[HSE06] Ga2ZnZr (P4/mmm, tetragonal): volume = 16.7 Å³/atom
[HSE06] Mg3SiO (Pm-3m, cubic): volume = 14.6 Å³/atom
[HSE06] LaMo2Si2N (I4/mmm): volume = 16.7 Å³/atom
[rVV10] Se (C2/m): volume = 28.8 Å³/atom; vs experiment: Se (P21/c): volume = 30.13 Å³/atom (diffraction)
[rigid-ion Morse (force field)] ZrTi2O6 (Cm), at 10 GPa (remark: doubtful): volume = 11.2 Å³/atom
[r2SCAN] ordered Hg0.25Zn0.75Se0.25Te0.75 (R3m, rhombohedral), at 2 gigapascals: volume = 27.6 Å³/atom
[CHGNet 0.3.0 (machine-learned potential)] CuAlN (P4/nmm, tetragonal), at 12 gigapascals: volume = 9.4 Å³/atom
[r²SCAN+D3(BJ)-ATM] PtRbO6Cl (P312, trigonal): volume = 14.5 Å³/atom
[r2SCAN] Mn3V (Pm-3m, cubic): volume = 11.1 Å³/atom
[LDA] anti-CdCl2-type Y2C, -0.8% (0001) biaxial strain: volume = 21.2 Å³/atom; vs experiment: unstrained Y2C (R-3m): volume = 22.71 Å³/atom (diffraction)
[r2SCAN] Pd2La2Ge (Immm, orthorhombic): volume = 22.7 Å³/atom
[HSE12s] InSi2 (R-3m): volume = 21.2 Å³/atom
[PBEsol] Zn2N (Pnnm, orthorhombic): volume = 12.0 Å³/atom
[MACE-MPA-0 (machine-learned potential)] ordered In0.8Ga0.2P0.6As0.4 (R3m, rhombohedral), ε_[11-20] = +1.5%, uniaxial: volume = 26.9 Å³/atom
[r2SCAN] OsNb11 (Immm, orthorhombic): volume = 17.6 Å³/atom
[LDA] Sc3LuS4F4 (I4mm, tetragonal), +2.25% (110) biaxial strain: volume = 13.7 Å³/atom